DFT results

monoclinic barium metavanadate (BaV2O6) (space group No. 14) by HSE -> calculated E_g^dir 3.62 eV, calculated E_g (with SOC) 3.62 eV
trigonal In1 O4 Rb2 Sc1 (space group No. 164) by HSE -> calculated E_g^dir 4.21 eV, calculated E_g (with SOC) 4.20 eV
orthorhombic H8 N2 Se2 (space group No. 38) by HSE -> calculated E_g^dir 2.20 eV, calculated E_g (with SOC) 1.36 eV
monoclinic Cl5 Fe1 Mg1 Tl1 (space group No. 15) by HSE -> calculated E_g^dir 3.65 eV, calculated E_g (with SOC) 3.64 eV
tetragonal Br4 Ge1 Rb2 (space group No. 139) by HSE -> calculated E_g^dir 1.55 eV, calculated E_g (with SOC) 1.48 eV
orthorhombic Mn1 Na3 O1 S3 (space group No. 36) by HSE -> calculated E_g^dir 1.79 eV
hexagonal Ag1 Rb1 Se1 (space group No. 187) by HSE -> calculated E_g^dir 1.13 eV, calculated E_g (with SOC) 0.98 eV
Cu2AsBr5 (space group P1) by r2SCAN+rVV10 -> calculated E_g^dir 1.14 eV
monoclinic Be2 F8 K1 Sc1 (space group No. 12) by r²SCAN -> calculated E_g^dir 6.57 eV
monoclinic F4 Sr1 V1 (space group No. 15) by HSE -> calculated E_g^dir 3.71 eV
Ca4MgTe5 (space group R-3m) by HSE -> calculated E_g^dir 3.18 eV, calculated E_g (with SOC) 2.02 eV, calculated lowest direct energy gap with spin–orbit effects 3.03 eV
Li5GaO4 (space group Pbca) by r²SCAN -> calculated E_g^dir 4.62 eV
MnTiVSe2S2 (space group Cm) by HSE -> calculated E_g^dir 1.06 eV
Ca3SiO (space group Pnma) by GW (G0W0@r2SCAN) -> calculated E_g^dir 0.84 eV, quasiparticle renormalization factor Z at the VBM 0.70, quasiparticle residue at the bottom of the conduction band 0.71 [experimental value: band gap = 0.87 eV (powder, diffuse reflectance)]
Mg(AsF6)2 (space group P-1) by HSE -> calculated E_g^dir 7.77 eV, calculated E_g (with SOC) 7.74 eV
C6H5F (space group P43212) by HSE -> calculated E_g^dir 5.39 eV, calculated E_g (with SOC) 5.36 eV